Computed values

Crystal & Space group & Theory & Elastic stiffness constant C$_{33}$ [GPa] & Elastic stiffness constant C$_{44}$ [GPa] & Elastic stiffness constant C$_{66}$ [GPa] & measured \\
\hline
Li2O & Fm-3m & B3LYP & 219 & 61.4 & 61.4 & C44 = 59 GPa (300 K, inelastic neutron scattering) \\